First-principles data

Within rVV10, carbon disulphide (space group #136) (under 0.5 GPa pressure) is found to have a volume per atom of 24.2 A^3/atom.
Within DFT-PBEsol, Ca2Au2Ga3Al (space group Cm) (at 8 GPa) is found to have a volume per atom of 17.8 A^3/atom.
Within N12, ordered HgS₀.₂₅Se₀.₂₅Te₀.₅ (space group #82) (+2.4% (100) biaxial strain) is found to have a volume per atom of 31.7 A^3/atom.
TiSnPtTe₆ (space group #8) was studied in r²SCAN+rVV10, where its volume per atom equals 29.3 A^3/atom.
ordered PbS₀.₂₅Se₀.₂₅Te₀.₅ (space group #74) was studied in DFT (r2SCAN), where its volume per atom equals 31.3 A^3/atom.
Hf₂Ni₃CuGa₂ (space group #156) ([0001] axis strained uniaxially by -1.5%) was studied in DFT-PBEsol, where its volume per atom equals 14.0 A^3/atom.
Within vdW-DF3-opt2, C5H5Br2N (space group Pca21) (at 1.5 GPa) is found to have a volume per atom of 11.8 A^3/atom. Experimentally, C5H5Br2N (Pca21) at ambient pressure has a volume of 13.59 Å³/atom (293 K, diffraction).
Within PET-OMat-S+D3(BJ) (machine-learned potential), Ba2MgF6 (space group I4/mmm) is found to have a volume per atom of 15.2 A^3/atom.
Cu₄Zn₃ (space group #71) was studied in r²SCAN+rVV10, where its volume per atom equals 12.1 A^3/atom.
Within r²SCAN+rVV10, Ni4SiGe (space group Pmn21) is found to have a volume per atom of 11.0 A^3/atom.
Ga2BPAs2 (space group Imm2) (+2% biaxial strain in the (001) plane) was studied in r²SCAN+D3(BJ), where its volume per atom equals 18.9 A^3/atom.
Within DFT-PBEsol, TaMnAu₆ (space group #12) is found to have a volume per atom of 16.7 A^3/atom.
Within DFT (r2SCAN), ThTlCuSe₃ (space group #63) is found to have a volume per atom of 27.8 A^3/atom. Experimentally, it has a volume of 26.79 Å³/atom (100 K, diffraction).
ZrPdGe (space group #62) was studied in AM05, where its volume per atom equals 16.8 A^3/atom.
Ru₂Pt₂PdMn₂Ni (space group #12) was studied in DFT (r2SCAN) (remark: doubtful), where its volume per atom equals 13.8 A^3/atom.
ZrPt6Cu (space group P4/mmm) (at 16 GPa) was studied in EAM (force field), where its volume per atom equals 14.5 A^3/atom.